Calculated properties

Compound & Symmetry & Case & Theory & Remark & Result & experimental value \\
\hline
Xe & Fmmm & - & DFT-LDA & - & theoretical bandgap 5.58 eV & Xe (Fm-3m): optical gap = 8.36 eV (n=1 exciton in VUV absorption) \\
BaIn₂O₄ (barium indium oxide) & I4/mmm, #139 & - & PBEsol+D3(BJ) & - & elastic constant C13 86.04 GPa; elastic constant C33 265.8 GPa; elastic constant C44 33.17 GPa; VRH Poisson's ratio 0.322; polycrystalline longitudinal elastic wave velocity vl 5.098 km s⁻¹; aggregate shear-wave velocity VS 2.614 km s⁻¹ & - \\
Cu₂CdSiTe₄ & Aem2, #39 & - & HSE06 hybrid DFT & - & volume per atom 28.6 A^3/atom & - \\
intermetallic La₂Ir₄GaSn₃ & P4̄m2, #115 & - & r2SCAN+SOC & - & ΔHf -0.68 eV atom⁻¹ & - \\
Ba₆ScPbO₂ (barium scandium lead oxide) & P4/mmm, #123 & P4/mmm-ordered, unlike-pair fraction 33% & vdW-DF3-opt2 & - & N(E) within ~0.4 eV of EF 1.109 states/eV per atom & - \\
MnN₂O₂ & P3̄m1, #164 & - & r2SCAN+rVV10 & doubtful & reciprocal of the direction-averaged inverse hole effective mass 3.997 m_e & - \\
C₉H₁₁ClN₂O & P1̄, #2 & - & rVV10 & doubtful & average electron effective mass 5.06 m_e & - \\
intermetallic Ag₄Au₅Zn & P2/m, #10 & +1% uniaxial deformation along [100], cell otherwise fixed & HSE03+SOC & - & N(E) within ~0.2 eV of EF 0.259 states/eV per atom & - \\
ZrSiSe4 & I41/amd & - & DFT-LDA & - & average electron effective mass 0.23 m_e & - \\
intermetallic RhNi₇ & Fm3̄m, #225 & - & RPA@PBEsol & doubtful: it includes the strain energy of another functional's geometry & ΔHf 0.00 eV atom⁻¹ & - \\
C₂H₄O₂SSe & Pc, #7 & at a pressure of 3 GPa & rVV10 & - & average electron effective mass 0.85 m_e & - \\
Co21Ga2B6 & Fm-3m & at 2 GPa & r2SCAN meta-GGA & - & a 10.37 Å; ρ 8.598 g/cc; average nearest-neighbor distance ⟨dNN⟩ 2.098 Å; minimum distance from B to its nearest neighbors 2.041 Å; longest B–neighbour distance in the first coordination sphere 2.087 Å; volume change -0.837 % & - \\
Ba₂MgSeO₆ & Fm3̄m, #225 & - & r2SCAN meta-GGA & doubtful & reciprocal of the direction-averaged inverse hole effective mass 1.402 m_e & - \\
In₃PAsSb & Pm, #6 & uniaxially strained by -2.4% along [100] & r2SCAN meta-GGA & - & longest Sb–neighbour distance in the first coordination sphere 2.810 Å; strain averaged over the two transverse directions 0.671 % & - \\
Ba₂Mg₂Sb₃ (barium magnesium antimonide) & C2/m, #12 & - & PET-OMat-S (machine-learned potential) & without LO-TO splitting & maximum zone-center phonon frequency (no LO-TO splitting) 250 cm^-1 & - \\
AuCuO (gold copper oxide) & P2₁/m, #11 & +1% (100) biaxial strain & HSE06 hybrid DFT & - & a 4.496 Å; b 6.480 Å; cell length c 6.365 Å; ρ 9.914 g/cc; average nearest-neighbor distance ⟨dNN⟩ 1.930 Å; minimum distance from O to its nearest neighbors 1.863 Å & - \\
intermetallic Co₅Ir & P4/mmm, #123 & - & r2SCAN+rVV10 & - & magnetization M 1.67 μB/atom & - \\
LiLuNiSi (lithium lutetium nickel silicide) & F4̄3m, #216 & - & DFT-LDA & - & lowest optical phonon frequency at Γ (imaginary shown as negative) 192.1 cm^-1 & - \\
CuSnSiP₃ & Cm, #8 & - & r2SCAN meta-GGA & - & N(E) within ~0.4 eV of EF 0.130 states/eV per atom & - \\
C₁₂H₄P₂Se₂ & P1̄, #2 & - & HSEsol & - & theoretical lowest direct band-gap energy E_dir 1.502 eV & - \\
BaNiGe₂ (barium nickel germanide) & Cmcm, #63 & - & MACE-MPA-0 (machine-learned potential) & - & lowest optical phonon frequency at Γ (imaginary shown as negative) 68.90 cm^-1 & - \\
alpha-ThSi2-type LaSi₂ & I4₁/amd, #141 & - & PET-OMat-S (machine-learned potential) & - & volume per atom 21.7 A^3/atom & - \\
intermetallic PtAgCu₆ & P4/mmm, #123 & - & SevenNet-0 (machine-learned potential) & - & G_VRH 42.40 GPa; E_VRH 115.2 GPa; elastic constant C11 173.4 GPa; elastic constant C12 113.4 GPa; elastic constant C13 120.3 GPa; elastic constant C33 163.4 GPa & - \\
CsUAuTe₃ (cesium uranium gold telluride) & Cmcm, #63 & +1.2% (010) biaxial strain & r2SCAN meta-GGA & - & magnetization M 0.33 μB/atom & - \\